formula	symmetry	method	volume [Å³ per atom]	expt.
Fe₄BiAs₁₂	No. 204	r2SCAN	17.5	-
La₄CoRu₃Si₄	No. 115	r2SCAN	21.2	-
Ag3Pb2PaSe6	C2/m	r2SCAN+rVV10	24.8	-
Rb₃Na₂NpO₆	No. 12	r2SCAN	16.8	-
FeC₃O₃S	No. 2	r2SCAN+rVV10	15.9	volume 17.12 Å³/atom (180 K, diffraction)
Sc₅Co₂	No. 15	r2SCAN	19.6	-
LiNbIrAl	No. 216	r2SCAN	14.5	-
LaNiRhGaAs	P4/nmm	r2SCAN	17.9	-
Au₃InGe	No. 11	r2SCAN	20.3	-
CsTbSnI₆	No. 149	r2SCAN+rVV10	49.3	-
MgAg₃Al	No. 14	r2SCAN	17.0	-
Sr₂Ca₃Zn₄	No. 14	r2SCAN	30.2	-
VMoPd	P4/nmm	r2SCAN	14.6	-
TmHO	No. 216	r2SCAN	11.5	-
WNi6Pt2	P-1	r2SCAN	12.2	-
LaRhIrAs₂	No. 129	r2SCAN	18.8	-
RaSr₄Cl₁₀	No. 166	r2SCAN+rVV10	29.3	-
LiFeWO₄Cl	No. 11	r2SCAN+U	15.6	-
Ti₄AlAsN₂	No. 187	r2SCAN	13.0	-
Rb₂GeW₃O₁₂	No. 5	r2SCAN	14.6	-
La₅NiAg₄	No. 123	r2SCAN	26.5	-
ZrIr₃Si₂	No. 12	r2SCAN	15.4	-
BaMg₂PtAl	No. 123	r2SCAN	25.6	-
LaCm₄N₅	No. 79	r2SCAN	16.6	-